{"formula": "PtBaP", "sg": "P2₁3, no. 198", "xc": "r2SCAN", "lattice constant a [Å]": 6.569, "lab value": "a = 6.533 Å (cubic LaIrSi-type, 300 K, powder X-ray diffraction)"}
{"formula": "wurtzite AlN alloyed with Lu at 16.7% of the cation sites", "case": "(0001) film at 0% biaxial strain, one quasi-random Al40Lu8N48 cell", "xc": "r2SCAN+rVV10", "remark": "not checked against measurements", "lattice constant a [Å]": 3.207, "lattice constant c [Å]": 5.047}